DFT (PBEsol) run on Li₂AgSn in F4̄3m, #216 finished: volume = 17.0 Å³/atom; vs lab value: volume = 17.58 Å³/atom (diffraction)
PET-OMAD-S (machine-learned potential) run on CuI in Cmcm, #63 finished: volume = 23.5 Å³/atom; vs lab value: CuI (F-43m): volume = 27.74 Å³/atom (diffraction)
DFT (PBEsol) run on AlCu₃ in P6̄m2, #187 finished: volume = 12.2 Å³/atom
DFT (PBEsol) run on ordered Mg₀.₅Zn₀.₅O in P6̄m2, #187, ε_[11̄00] = -2%, uniaxial finished: volume = 11.1 Å³/atom
DFT (PBEsol) run on CaMg₃O₄ in Pm3̄m, #221 finished: volume = 10.6 Å³/atom
DFT (PBEsol) run on γ-CuBr in F4̄3m, #216 finished: volume = 21.7 Å³/atom; vs lab value: volume = 23.09 Å³/atom (diffraction)
DFT (PBE) run on B2 MgAu finished: volume = 18.1 Å³/atom; vs lab value: volume = 17.31 Å³/atom (diffraction)
DFT (PBEsol) run on RuNiSi₂ in P4/mmm, #123 finished: volume = 11.7 Å³/atom
PET-OMat-S (machine-learned potential) run on α-Ti in P63/mmc, +3% biaxial strain in the (0001) plane finished: volume = 18.1 Å³/atom; vs lab value: unstrained Ti (P63/mmc): volume = 17.66 Å³/atom (diffraction)
DFT (r2SCAN) run on AlWC2 in P-6m2 finished: volume = 11.5 Å³/atom
PET-OMAD-S+D3(BJ) (machine-learned potential) run on YSc₂InN₄ in Cmmm, #65 finished: volume = 12.0 Å³/atom
DFT (PBEsol) run on ordered Ba₀.₇₅Sr₀.₂₅Cl₂ in Pm3̄m, #221 finished: volume = 30.5 Å³/atom
PBE+D3 run on B1 MgSe finished: volume = 20.4 Å³/atom
MEAM (force field) run on Cu3Au-type PtCu₃, (111) plane strained biaxially by +0.75% finished: volume = 12.8 Å³/atom
DFT (PBE) run on rock-salt ScAs finished: volume = 20.7 Å³/atom; vs lab value: volume = 20.39 Å³/atom (diffraction)
DFT (PBEsol) run on AuZn₂ in Fm3̄m, #225 finished: volume = 17.9 Å³/atom